Simulation summary

PBEsol predicts that the (100) facet of silicon carbide in No. 51 (9.0 Å thick film) has a work function of 4.30 eV. As measured, SiC (4H, P63mc) has a work function of 4.5 eV.
r2SCAN gives the neutral indium vacancy (V_In) in wolframite indium tantalate in No. 13 (24 atoms/cell) a net spin moment of the cell of 3 μB and a largest spin moment on one atom of 0.643 μB.
PBE predicts that Ag substituting for Au in NaAu2 in Fd-3m (1 in 16) has a lattice constant a of 7.940 Å, a mean distance from the doped site to its 6 nearest neighbours of 2.801 Å and a change in volume per atom of 0.138 %.
rev-vdW-DF2 predicts that the (010) facet of NbSi2Ti in No. 71 (6.7 Å thick film) (remark: doubtful: it includes the strain energy of another functional's geometry) has a surface energy of 1.58 J/m².
PBE predicts that the (001) facet of β-manganese dioxide in No. 136 (5.8 Å thick film) (remark: not the ground state) has a calculated band gap of 0.00 eV. Experimentally, bulk MnO2 (β, P42/mnm) has a band gap of 0.26 eV.
MACE-MPA-0 (machine-learned potential) predicts that the neutral oxygen vacancy (V_O) in anatase (titania) (supercell size: 30 atoms, chemical potential limit: O-rich) has a formation energy of 4.71 eV.
PBE predicts that the (11-20) facet of strontium cerate in No. 156 (5.8 Å thick film) has an electron affinity of 2.34 eV.
AM05 predicts that a niobium substitutional on hafnium (Nb_Hf) in GeHfO8TiZr in No. 82 (substituted fraction x = 1/4) has a net spin moment of the cell of 1 μB and a largest spin moment on one atom of 0.727 μB.
PET-OMat-S (machine-learned potential) predicts that the (11-20) facet of GdKO2 in No. 166 (3.5 Å thick film) has a surface energy of 0.73 J/m².
PBEsol gives the neutral mercury vacancy (V_Hg) in Ba2CuHgO4 in No. 123 (32-atom host supercell, chemical potentials taken from the elemental phases) a formation energy of 1.50 eV.
PBEsol predicts that palladium on a lattice site (Pd_Au) in fcc gold (substituted fraction x = 1/27) (remark: doubtful) has a density of states within about 0.4 eV of the Fermi level of 0.250 states/eV per atom.
PET-OMAD-S (machine-learned potential) predicts that Ge3N8Si2Sn in No. 6 has a formation energy of -0.40 eV per atom.
rev-vdW-DF2 predicts that a sheet of SnGe3AsS2Cl in Pm (2 layers) has a mean distance to the nearest neighbour of 2.496 Å, a height between the outermost atoms of 18.69 Å and a mean spacing of the layers of 10.70 Å.
LDA predicts that α-scandium has a volume of 22.9 Å³ per atom. In experiments on it, the volume is 24.81 Å³/atom (diffraction).
revPBE+D3(BJ) gives ordered Cd0.5Mg0.5Te in No. 122 a volume of 33.6 Å³ per atom.
PBEsol predicts that the (10-10) facet of wurtzite aluminium phosphide in No. 186 (10.0 Å thick film) has an electron affinity of 3.97 eV.